Simulation summary

compound & symmetry & case & expt. & functional & V/N [Å^3/atom] \\
\hline
Li2InPb intermetallic & Fm-3m & - & - & DFT-r2SCAN & 20.7 \\
Zr4Al3C6 (zirconium aluminum carbide) & P63/mmc & - & - & PET-OMat-S (machine-learned potential) & 12.4 \\
2H-MoTe2 & P63/mmc & +4.5% biaxial strain in the (0001) plane & unstrained MoTe2 (P63/mmc): volume = 24.96 Å³/atom (diffraction) & DFT (LDA) & 25.7 \\
SnSiO4 & P21/c & - & - & PET-MAD-S 1.6 (machine-learned potential) & 9.8 \\
Al3B5C & Amm2 & - & - & SevenNet-0 (machine-learned potential) & 9.1 \\
GaPO4 & I-4 & - & GaPO4 (P3121): volume = 12.60 Å³/atom (173 K, diffraction) & DFT-PBEsol & 15.1 \\
Au2ZnHfS4 & I-42m & - & - & DFT-r2SCAN & 22.3 \\
In2GaAs3 (indium gallium arsenide) & I-4m2 & biaxially strained by +2.4% in the (001) plane & - & PBE+D4 & 27.3 \\
ZrSi2O6 & C222 & - & - & DFT-PBEsol & 17.2 \\
InGa4AlSb6 & Cm & +1.5% biaxial strain in the (001) plane & - & DFT-r2SCAN & 30.6 \\
TiWO5 (titanium tungsten oxide) & Amm2 & - & - & PET-MAD-S 1.6 (machine-learned potential) & 12.9 \\
MgCuO2 & P4mm & - & - & rev-vdW-DF2 & 13.1 \\
SnZnSeTe & P3m1 & - & - & WC & 32.9 \\
K2SeBr6 & Fm-3m & under uniaxial strain of +1% in the [110] direction & unstrained K2SeBr6 (Fm-3m): volume = 30.91 Å³/atom (diffraction) & DFT-PBE & 34.1 \\
RbHgCl3 & Pm-3m & - & - & PET-MAD-S 1.6 (machine-learned potential) & 29.6 \\
ordered Ta0.5Nb0.5W & F-43m & - & - & PET-OMAD-S (machine-learned potential) & 16.5 \\